Calculated properties

hawleyite (CdS), (110) slab, t_film = 12.4 Å by LDA → ionization potential 6.2 eV; vs observed: CdS (phase not stated): ionisation energy = 6.7 eV (single crystal, (110) face, 1x1 surface)
Al2NP [R3m], neutral P-on-Al antisite (4-fold site), 28-atom cell by r²SCAN0 (remark: doubtful) → net μ_spin per cell 0.251 μ_B, maximum spin magnetic moment on a single atom 0.013 μ_B
FeAsCl (010) surface [Pmn21, no. 31], t_film = 22.9 Å by r2SCAN (remark: doubtful) → ionization potential 5.1 eV
PbCdTe2 (11-20) surface [R-3m, no. 166], t_film = 11.2 Å by PBE → specific surface energy 0.3 J/m2
ZrTa4C5 [R-3m, no. 166] by r2SCAN → D(E) averaged from about 0.4 eV below to about 0.4 eV above E_F 0.272 states/eV per atom
NbSi2, (0001) film, about 13 Å thick, with Ta for the outermost Nb by LDA → D(E) averaged from about 0.2 eV below to about 0.2 eV above E_F 0.681 states/eV per atom
La4Ti5Te3O24 [P1, no. 1], neutral vacant oxygen site (site 22 of 24), supercell of 36 atoms by B3LYP → theoretical largest gap near E_F 3.719 eV, theoretical energy gap between occupied and unoccupied states 3.719 eV
Co2NiSi6 (100) surface [Immm, no. 71], t_film = 7.6 Å by PBE → work function φ 5.0 eV
pyrophanite (MnTiO3) [R-3, no. 148], neutral vacant manganese site, supercell of 40 atoms by revTPSS → net μ_spin per cell 3.007 μ_B, maximum spin magnetic moment on a single atom 4.317 μ_B
HfSTe [P3m1, no. 156], two-dimensional structure, 4 ML by rev-vdW-DF2 → energy of cleavage 0.4 J/m2
Ti2Mo2CN3 [Imm2], (100) surface, 4.3 Å film by r2SCAN (remark: doubtful: it includes the strain energy of another functional's geometry) → specific surface energy 2.9 J/m2
In2Hf2O7 (010) surface [C2/m, no. 12], t_film = 13.5 Å by PBE (remark: doubtful: it includes the strain energy of another functional's geometry) → specific surface energy 0.9 J/m2
ScCuS2 [P3m1, no. 156] by r2SCAN → theoretical E_g 1.1 eV; vs observed: band gap = 2.05 eV (powder, diffuse reflection spectroscopy)
AgBiAsCl [R3m, no. 160] by PBE+D3(BJ) → mean atomic volume 24 Å³/atom
Pd2Ni3 [C2/m, no. 12] by PBEsol → D(E) averaged from about 0.2 eV below to about 0.2 eV above E_F 1.589 states/eV per atom, spin polarisation in the vicinity of the Fermi level -78.65 %, maximum spin magnetic moment on a single atom 0.744 μ_B
Sc2InGaO6 [R3] by PBE → ΔH_f -2.5 eV atom⁻¹